With r2SCAN meta-GGA, we obtain for Nb$_{3}$Rh$_{2}$Ir$_{3}$ (Immm) a volume of 15.3 Å³ per atom. Calculations on HfVZn4 (F-43m) with r2SCAN meta-GGA yield a volume of 15.1 Å³ per atom. When Co23B6 (Fm-3m) is measured, the volume is 9.87 Å³/atom (diffraction). Calculations on Co23B6 (Fm-3m) with r2SCAN meta-GGA yield a volume of 9.6 Å³ per atom. With r2SCAN+rVV10, we obtain for Cs$_{3}$TmSc$_{2}$Te$_{6}$ (C2/m) a volume of 36.2 Å³ per atom. Calculations on Cr$_{6}$MnFe (P4/mmm) with r2SCAN meta-GGA yield a volume of 12.8 Å³ per atom. Calculations on Fr$_{2}$NaCrCl$_{6}$ (Fm$\bar{3}$m) with r2SCAN+U+rVV10 yield a volume of 27.4 Å³ per atom. With r2SCAN meta-GGA, we obtain for ordered Rb$_{0.875}$Na$_{0.125}$Ge (Pa$\bar{3}$) a volume of 36.0 Å³ per atom. Calculations on Ta$_{5}$Ru$_{6}$Sb (Immm) with r2SCAN meta-GGA yield a volume of 15.8 Å³ per atom. With r2SCAN meta-GGA, we obtain for La2MgZnSe5 (Cmc21) a volume of 24.5 Å³ per atom. Calculations on K$_{3}$EuGe$_{2}$O$_{7}$ (P6$_{3}$/mmc) with r2SCAN meta-GGA yield a volume of 17.8 Å³ per atom. With r2SCAN meta-GGA, we obtain for CrPd5Au2 (I4/mmm) a volume of 15.5 Å³ per atom. Calculations on GaBF4 (Pnma) with r2SCAN meta-GGA yield a volume of 14.0 Å³ per atom. With r2SCAN meta-GGA, we obtain for Fe$_{4}$NiPt$_{4}$ (I4/mmm) a volume of 13.6 Å³ per atom. Calculations on Ti$_{2}$Pt$_{9}$Au (P4/mmm) with r2SCAN meta-GGA yield a volume of 15.3 Å³ per atom. With r2SCAN meta-GGA, we obtain for Hf$_{2}$MoB$_{6}$ (P6/mmm) a volume of 9.5 Å³ per atom. Calculations on K$_{3}$CrO$_{3}$F$_{3}$ (R3) with r2SCAN meta-GGA yield a volume of 15.9 Å³ per atom.